First-principles data

compound	symmetry	case	method	remark	result	expt.
YRh6As4	P-6m2	-	DFT (r2SCAN)	-	magnetic moment 0.0 μB/atom	-
Mg2InAl3Te4Se4	P2	-	hybrid DFT (HSE06)	-	calculated least direct gap 2.48 eV; calculated band gap with spin-orbit coupling 2.33 eV	-
CsAuO2	Cmcm	-	DFT (r2SCAN)	-	formation energy -0.9 eV/atom	-
Li3Ti3V5Co8Ge8 (0001)	R3m	spin-paired calculation	DFT (r2SCAN)	may be polar	surface energy 1.8 J/m2	-
Fe3Pd4 (0 0 1)	C2/m	-	DFT (r2SCAN)	-	surface energy 1.8 J/m2	-
ThFeGe2	P21/m	(111) surface	DFT (r2SCAN)	-	surface energy 1.1 J/m2	-
Hf2SnO5	P2_1/c	-	DFT (r2SCAN)	-	volume 13 Å³/atom	-
SrTi3O7	C2/c	-	DFT (r2SCAN)	-	magnetic moment 0.0 μB/atom	-
SrGeN2	I-42d	-	DFT (PBEsol)	-	density 5.52 g/cm³	-
BeAl2SiO6	Pnma	chlorine at an interstitial site (Cl_i)	the study of a defect (r2SCAN+rVV10, against HSE06's band edges)	-	defect's formation energy in mid-gap, under the growth that favours it 10.42 eV; mid-gap cost of interstitial Cl from its element 9.22 eV	-
SnTa2O6	Pnma	-	DFT (r2SCAN)	-	volume 14 Å³/atom	SnTa2O6 (Cc): volume = 12.85 Å³/atom (diffraction)
Ta2OsIr4Pd	P4/mmm	-	DFT (r2SCAN)	-	density 19.94 g/cm³; energy above competing phases 31 meV/atom; cohesive energy 7.66 eV/atom; states at Fermi level 0.54 per eV per atom	-
ScHf8TiN12 (0 0 1)	Cm	-	RPBE	-	adsorption energy of H by RPBE -0.54 eV	-
CaMg3Se4	P-3m1	-	hybrid DFT (HSE06)	-	calculated least direct gap 3.39 eV; calculated band gap with spin-orbit coupling 2.97 eV	-
Sr8O7(O2)	C2/c	-	DFT (r2SCAN)	-	density 4.94 g/cm³; energy above competing phases 40 meV/atom; cohesive energy 5.13 eV/atom	-
indium phosphate	P2_1/c	-	r2SCAN+rVV10	-	formation energy -2.2 eV/atom	-
MgTiGaB3	P-3m1	-	DFT (r2SCAN)	-	volume 11 Å³/atom	-
Bi3SbS6	P2_1/m	-	r2SCAN+D4	-	binding energy of a hydrogen-like donor 0.4 meV; orbital radius of a hydrogen-like donor 152.3 Å; static permittivity that screens a point charge 110.2	-
ZnTa2O6	Pbcn	(001) surface	DFT (r2SCAN)	-	surface energy 1.3 J/m2	-
NaSr3SbO6	R-3c	-	hybrid DFT (HSE06)	-	calculated band gap 4.8 eV	-
ZnBeO2	Pna2_1	-	DFT (r2SCAN)	-	volume 9 Å³/atom	-
2H-zinc sulphide	-	-	hybrid DFT (HSE06)	-	formation energy -1.0 eV/atom	ZnS (sphalerite, F-43m): formation enthalpy = -205.98 kJ/mol (298.15 K)
Ti5Si4	Pnma	oxygen at an interstitial site (O_i)	DFT (r2SCAN)	-	binding energy of one added O atom 2.89 eV; volume that one added O atom takes up 6.0 Å³; change of the cell's net moment with one O atom added 0.00 μB	-
RbScO2	P2_12_12_1	-	DFT (r2SCAN)	-	calculated band gap 4.3 eV	-
CuP15 (0 2 -1)	P-1	-	DFT (r2SCAN)	-	surface energy 0.1 J/m2	-
Be5Sb2Te4	Pnma	-	r2SCAN+rVV10	-	bulk modulus 59 GPa	-
Li23Zr12N23	P1	-	DFT (r2SCAN)	-	formation energy -1.3 eV/atom	-
Ba2MnTiO6	R3m	neutral oxygen vacancy (V_O), O-rich growth conditions	DFT (r2SCAN)	-	formation energy 3.2 eV	-
copper(I) oxide (0 1 0)	Cccm	-	r2SCAN+U+rVV10	may be polar	surface energy 0.9 J/m2	-
Na5WSbS8	P-4	-	DFT (r2SCAN)	-	volume 25 Å³/atom	-
CuNbMoO6 (0 0 1)	P2_1	on: cation	DFT (r2SCAN)	-	adsorption energy of CO on a metal or metalloid ion -0.92 eV; adsorption energy of H2O on a metal or metalloid ion -0.60 eV; adsorption energy of CO on a metal or metalloid ion less that of H2O -0.32 eV	-
CuZn2AlS4 (1 1 0)	I-42m	sites: 1	RPA, on RPBE's structures	-	adsorption energy of CO in the RPA -0.57 eV	-